Q: What does PET-OMAD-S (machine-learned potential) give for AgCu<sub>3</sub>O<sub>2</sub> (Cmce) (-1% isotropic strain within the (001) plane)?
A: The volume is 14 Å³/atom.

Task: estimate the GGA-PBEsol result for KGeI<sub>3</sub> (R3m).
Answer: volume 40 Å³/atom

When Ti2Pd (I4/mmm) is measured, the volume is 16.00 Å³/atom (diffraction).
Q: What does MACE-MPA-0 (machine-learned potential) give for MoSi2-type Ti2Pd (I4/mmm)?
A: The volume is 16 Å³/atom.

Experimentally, ScSb (Fm-3m) has a volume of 25.05 Å³/atom (diffraction).
Q: What does GGA-PBE give for B1 ScSb?
A: The volume is 26 Å³/atom.

Measurements on SmPd2Ga2 (I4/mmm) find a volume of 18.52 Å³/atom (298 K, diffraction).
Task: estimate the GGA-PBE result for tetragonal SmPd2Ga2 (I4/mmm, tetragonal).
Answer: volume 20 Å³/atom

Q: What does GGA-PBEsol give for InAl<sub>5</sub>As<sub>6</sub> (P3m1)?
A: The volume is 24 Å³/atom.

Q: What does LDA give for Bi<sub>3</sub>Sb (Pm)?
A: The volume is 33 Å³/atom.

Q: What does GGA-PBEsol give for Au<sub>3</sub>Ag<sub>2</sub>In<sub>2</sub>Sn<sub>3</sub> (Pm)?
A: The volume is 22 Å³/atom.

Task: estimate the PBE+D3(BJ) result for Mo<sub>4</sub>S<sub>5</sub>Se<sub>3</sub> (Pm) (+1.6% isotropic strain within the (001) plane).
Answer: volume 19 Å³/atom

When unstrained CsF (Fm-3m) is measured, the volume is 27.11 Å³/atom (diffraction).
Task: estimate the PBEsol+D3 result for rock-salt CsF (Fm-3m) (+2% biaxial strain in the (001) plane).
Answer: volume 27 Å³/atom

Task: estimate the GGA-PBEsol result for Ta<sub>3</sub>WN<sub>4</sub> (Imm2) (+1% isotropic strain within the (010) plane).
Answer: volume 11 Å³/atom

Q: What does GGA-PBEsol give for ScCoO<sub>3</sub> (Pnma) (at 3 GPa)?
A: The volume is 9 Å³/atom.

Task: estimate the r²SCAN result for CoNi<sub>2</sub>B<sub>3</sub> (Cmcm).
Answer: volume 8 Å³/atom

In the lab, unstrained KCd4P3 (R-3m) shows a volume of 24.20 Å³/atom (200 K, diffraction).
Task: estimate the PBEsol+D3(BJ) result for KCd<sub>4</sub>P<sub>3</sub> (R-3m) (+1.5% isotropic strain within the (0001) plane).
Answer: volume 23 Å³/atom

Q: What does GGA-PBEsol give for KLaAu4O8 (I-4)?
A: The volume is 14 Å³/atom.

Task: estimate the GGA-PBEsol result for SnSi<sub>3</sub> (R3m).
Answer: volume 23 Å³/atom

Task: estimate the LDA result for PbHgSe<sub>2</sub> (P-4m2).
Answer: volume 33 Å³/atom

Q: What does PBE+D3(BJ) give for TaReS2Se2 (P3m1)?
A: The volume is 19 Å³/atom.

Experimentally, unstrained BaTiO3 (Amm2) has a volume of 12.85 Å³/atom (diffraction).
Q: What does PET-OMat-S+D3(BJ) (machine-learned potential) give for orthorhombic perovskite BaTiO<sub>3</sub> (+1.5% isotropic strain within the (010) plane)?
A: The volume is 13 Å³/atom.

When unstrained HgTe (F-43m) is measured, the volume is 34.01 Å³/atom (diffraction).
Task: estimate the BLYP result for wurtzite HgTe (P63mc) (+1.2% biaxial strain in the (11-20) plane).
Answer: volume 41 Å³/atom

In the lab, unstrained LaSO (Cmce) shows a volume of 19.43 Å³/atom (diffraction).
Q: What does PET-OMAD-S (machine-learned potential) give for LaSO (Cmce) (-2.25% isotropic strain within the (001) plane)?
A: The volume is 19 Å³/atom.

Task: estimate the rVV10 result for CuSn2ZnO4 (P4mm) (at 6 GPa).
Answer: volume 14 Å³/atom

When unstrained CsAu (Pm-3m) is measured, the volume is 38.60 Å³/atom (293 K, diffraction).
Task: estimate the GGA-PBE result for CsCl-type CsAu (Pm-3m) (+1% uniaxial strain along [110]).
Answer: volume 42 Å³/atom

In the lab, unstrained ZnWO4 (P2/c) shows a volume of 11.07 Å³/atom (293 K, diffraction).
Q: What does PET-OMat-S+D3(BJ) (machine-learned potential) give for monoclinic ZnWO<sub>4</sub> (+1% isotropic strain within the (100) plane)?
A: The volume is 11 Å³/atom.

When InN (P63mc) is measured, the volume is 15.39 Å³/atom (diffraction).
Q: What does PET-OMAD-S (machine-learned potential) give for rock salt InN?
A: The volume is 13 Å³/atom.

Q: What does GGA-PBE give for Mg<sub>2</sub>TiGeO<sub>6</sub> (R3)?
A: The volume is 10 Å³/atom.

Experimentally, AuAl2 (Fm-3m) has a volume of 18.00 Å³/atom (diffraction).
Task: estimate the PET-MAD-S 1.6 (machine-learned potential) result for purple plague (AuAl<sub>2</sub>).
Answer: volume 18 Å³/atom

Task: estimate the MACE-MPA-0 (machine-learned potential) result for TiMo3Al2C2 (P3m1) (+1% uniaxial strain along [0001]).
Answer: volume 13 Å³/atom

Q: What does GGA-PBEsol give for Si<sub>2</sub>GeSn (P-4m2) (-0.5% isotropic strain within the (110) plane)?
A: The volume is 24 Å³/atom.

Q: What does MACE-MPA-0 (machine-learned potential) give for Fe<sub>3</sub>NiB<sub>4</sub> (Cm) (+0.5% [100] uniaxial strain)?
A: The volume is 8 Å³/atom.

Q: What does SevenNet-l3i5 (machine-learned potential) give for MgZn<sub>4</sub>O<sub>5</sub> (Cm) (+2% isotropic strain within the (100) plane)?
A: The volume is 13 Å³/atom.

When Ga2O3 (C2/m) is measured, the volume is 10.44 Å³/atom (273 K, diffraction).
Q: What does GGA-PBE give for α-Ga<sub>2</sub>O<sub>3</sub>?
A: The volume is 10 Å³/atom.